Computed values

According to GW (G0W0@HSE06), Li2SiS3 [Cmc21] (at 8 GPa) has a calculated Eg^dir of 5.337 eV.
At the DFT (LDA) level, BiTeI [No. 12] shows a calculated Eg^dir of 1.077 eV. Experimentally, BiTeI (P-3m1) has a band gap of 0.38 eV.
At the B3PW91 level, SbAsV2O8 [P2] shows a calculated Eg^dir of 3.773 eV.
At the GW (G0W0@r2SCAN) level, HfS2 [R-3m] (+0.5% uniaxial strain along [0001]) shows a calculated Eg^dir of 3.373 eV.
At the revM06 level, La2GeMoO8 [No. 82] (ε_biax = +0.8% in the (001) plane) shows a calculated Eg^dir of 6.177 eV.
At the hybrid DFT (HSE06) level, tetragonal AgInSe2 (ε_[110] = -3%, uniaxial) shows a calculated Eg^dir of 0.983 eV, an E_strain of 3.502 meV per atom and a uniaxial stress σ (positive in tension) of -1.308 GPa. In the lab, unstrained AgInSe2 (I-42d) shows a band gap of 1.2 eV.
According to hybrid DFT (HSE06), RbLaPbF6 [No. 143] (in the unit cell of CsLaPbF6) has a calculated Eg^dir of 6.526 eV.
At the GW (G0W0@r2SCAN) level, Ga2AlBAs4 [P-42m] shows a calculated Eg^dir of 1.664 eV.
According to hybrid DFT (HSE06), Ag2CdSnSe4 [No. 121] has a calculated Eg^dir of 0.744 eV.
According to TPSSh, elpasolite Cs2NaInCl6 has a calculated Eg^dir of 4.233 eV. In the lab, it shows an optical gap of 4.9 eV (powder, UV-vis absorption).
At the AM05 level, K2AgLiTeSe [No. 24] shows a calculated Eg^dir of 1.240 eV.
According to GLLB-SC, orthorhombic SrH2 has a calculated Eg^dir of 6.984 eV.
At the hybrid DFT (HSE06) level, Cd3Sn3Se5Te [P3m1] shows a calculated Eg^dir of 1.400 eV.
According to MS2, Cu2CdSiS2Se2 [No. 42] (pressure: 0.5 GPa) has a calculated Eg^dir of 0.976 eV.
At the SG4 level, GaB4As3PSb [No. 1] (-2.4% uniaxial deformation along [100], cell otherwise fixed) shows a calculated Eg^dir of 1.729 eV.
At the hybrid DFT (HSE06) level, GaAlBP3 [No. 44] (in the unit cell of GaAlBAs3) shows a calculated Eg^dir of 1.785 eV.